First-principles data

β-CrPO₄, ε_biax = +3% in the (001) plane | r²SCAN (remark: not the ground state) | unit-cell parameter a: 5.325 Å | lattice parameter b: 8.009 Å | lattice parameter c: 6.005 Å | theoretical density: 3.812 g/cm3 | average nearest-neighbor distance ⟨dNN⟩: 1.610 Å | distance from phosphorus to the closest atom in its first coordination shell: 1.507 Å; vs lab value: CrPO4 (Cmcm): a = 5.165, b = 7.75, c = 6.131 Å (on the paper's own axes)
MgHgPbSe₃ [P-6] | GGA-PBE | theoretical density: 6.749 g/cm3 | average nearest-neighbor distance ⟨dNN⟩: 2.829 Å | unit-cell parameter a: 7.293 Å | lattice parameter c: 3.573 Å | average nearest-neighbor distance at the 6-coordinate Mg site: 2.777 Å
ZnGeN2 [R3m] | GGA-PBE | atomic volume: 12.1 Å³/atom; vs lab value: ZnGeN2 (Pna21): volume = 11.40 Å³/atom (diffraction)
NaBa₃BiO₆ [R-3c], ε_[1-100] = -1%, uniaxial | DFT-LDA (remark: doubtful) | orientationally averaged effective hole mass (harmonic average): 1.993 m_e
RbLuS₂ [R-3m] | revPBE+D3(BJ) | atomic volume: 25.5 Å³/atom; vs lab value: volume = 26.25 Å³/atom (293 K, diffraction)
stannite-type Ag₂ZnSnS₄ | r²SCAN | atomic volume: 22.9 Å³/atom
Al₄SeS₃ [P3m1] | PBE+D3(BJ) | lowest optical phonon frequency at Γ (imaginary shown as negative): 26.19 cm^-1 | direction-averaged optical dielectric constant: 6.179 | long-wavelength refractive index n∞ averaged over polarisation directions: 2.486 | refractive index difference ne − no: -0.340
rock-salt InSb | GGA-PBE | compression modulus: 48 GPa; vs lab value: InSb (zincblende, F-43m): bulk modulus = 47 GPa